HfAl2BaO6 (space group #44); HSE06@PBE; computed smallest direct gap: 5.680 eV
cubic cesium cadmium chloride; HSE06@PBE; computed smallest direct gap: 3.735 eV; vs lab value: CsCdCl3 (P63/mmc): optical gap = 4.75 eV (optical absorption)
elpasolite cesium sodium lanthanum chloride; GW (G0W0@PBE); computed smallest direct gap: 7.748 eV
Sn2SrPbO6 (space group #25); r²SCAN; computed smallest direct gap: 2.947 eV